compound  symmetry  system  method  result  experiment
manganese tin fluoride (MnSnF4)  I41md  -  r2SCAN  volumetric mass density 4.37 g/cm³; energy above the convex hull of competing phases 102 meV per atom; atomization energy per atom 4.21 eV/atom  -
Sc-Rh-Pt compound ScRhPt2  P4/mmm  -  r2SCAN  cell volume per atom 15.4 Å³/atom  -
NbIBr3  Cm  -  r2SCAN  electronic dielectric permittivity εel (r2SCAN meta-GGA) 6.30  -
potassium platinum carbide (K2PtC2)  P-3m1  -  r2SCAN+rVV10  bulk modulus 46 GPa  -
AsCl5  Cmm2  -  r2SCAN+D4  net spin moment 0.00 Bohr magnetons per atom  -
Li-Mg-Pd-Sn compound LiMgPdSn  F-43m  -  PBE  net spin moment 0.00 Bohr magnetons per atom  -
Ba2NiWO6  R-3m  -  r2SCAN  volumetric mass density 7.43 g/cm³; energy above the convex hull of competing phases 36 meV per atom; atomization energy per atom 5.96 eV/atom  -
cesium potassium cerium chloride (Cs2KCeCl6)  Fm-3m  -  r2SCAN  formation enthalpy -2.46 eV/atom  -
cesium mercury scandium telluride (CsHgScTe3)  Cmcm  -  r2SCAN  volumetric mass density 5.84 g/cm³; energy above the convex hull of competing phases 11 meV per atom; atomization energy per atom 3.05 eV/atom  -
chromium iron carbide (CrFe5C2)  P21/m  -  PBE  max. atomic moment 1.86 Bohr magnetons; spontaneous magnetization 1.11 T; abs(P(EF)) 16 %; energetic preference for ferromagnetism over the lowest-lying alternative ordering 38 meV per magnetic atom  -
RbGaSi3As4  Cm  -  r2SCAN  cell volume per atom 27.3 Å³/atom  -
lead manganese fluoride (PbMnF6)  Fm-3m  -  r2SCAN  formation enthalpy -2.65 eV/atom  -
strontium iodide (SrI2)  R-3  -  r2SCAN+rVV10  cell volume per atom 51.9 Å³/atom  SrI2 (Pbca): volume 41.18 Å³/atom (diffraction)
Hg3Te2Cl2  I213  -  DD-r2SCANH with spin-orbit coupling  theoretical Eg 2.99 eV  band gap 2.63 eV (295 K, absorption edge)
mercury hafnium fluoride (Hg2HfF8)  I-42m  -  r2SCAN  net spin moment 0.00 Bohr magnetons per atom  -
tantalum iridium phosphide (Ta4Ir5P5)  I-4  -  HSE06  theoretical minimum direct band gap 1.66 eV  -
rubidium bismuth cobalt oxide (RbBiCo2O5)  Cmc21  -  r2SCAN+rVV10  volumetric mass density 6.19 g/cm³; energy above the convex hull of competing phases 134 meV per atom; atomization energy per atom 4.40 eV/atom  -
Fe2CoRh  Fm-3m  -  r2SCAN, from the Fermi surface  average unscreened plasma frequency 6.46 eV  -
potassium cobalt oxide (K2CoO3)  C2/m  -  r2SCAN+U  formation enthalpy -1.38 eV/atom  -
manganese titanium chloride (MnTiCl4)  P2/m  -  r2SCAN+U+rVV10  cell volume per atom 22.9 Å³/atom  -
magnesium tungsten nitride (MgW3N6)  P63/mmc  -  r2SCAN  ion-clamped dielectric constant 11.52; frequency of the softest optical mode at the Brillouin-zone center 49 cm⁻¹; highest phonon frequency at Γ with the non-analytical term correction 1084 cm⁻¹  -
RbTl4Br5  P4/mmm  -  HSE06  theoretical minimum direct band gap 2.74 eV; theoretical band gap including spin-orbit coupling 2.07 eV  -
sodium calcium hydride (Na2CaH4)  Cmmm  gap: G0W0, wavelength: 589, thickness: 500  an independent-particle absorption spectrum (r2SCAN, shifted to G0W0's gap)  Abbe number (νd) 28.3  -
lonsdaleite-type Sn  -  -  r2SCAN  volumetric mass density 5.57 g/cm³; atomization energy per atom 3.24 eV/atom; density of states at the Fermi level 0.02 per eV per atom  Sn (phase not stated): cohesive energy 301 kJ/mol, or 3.12 eV per atom (atomization enthalpy at 0 K); Sn (white tin, I41/amd): density 7.3 g/cm³ (293 K)
zinc beryllium selenide (ZnBe3Se4)  I-42m  -  HSE06  formation enthalpy -0.90 eV/atom  -
Pr2CuScO6  P21/c  -  r2SCAN  formation enthalpy -2.94 eV/atom  -
Li-Pd compound LiPd3  Pm-3m  -  PBEsol  net spin moment 0.00 Bohr magnetons per atom  -
NaSbSe2  Fdd2  -  r2SCAN  cell volume per atom 26.8 Å³/atom  -
Cd3Si13P12Cl10  P31m  -  r2SCAN  net spin moment 0.00 Bohr magnetons per atom  -
EuAsO2I  Cmcm  -  r2SCAN  cell volume per atom 20.6 Å³/atom  -
Y2O2(CN2)  P-3m1  -  HSE06  theoretical minimum direct band gap 5.23 eV  -
Y-Pd-In compound Y2Pd2In  P4/mbm  -  PBE  net spin moment 0.00 Bohr magnetons per atom  -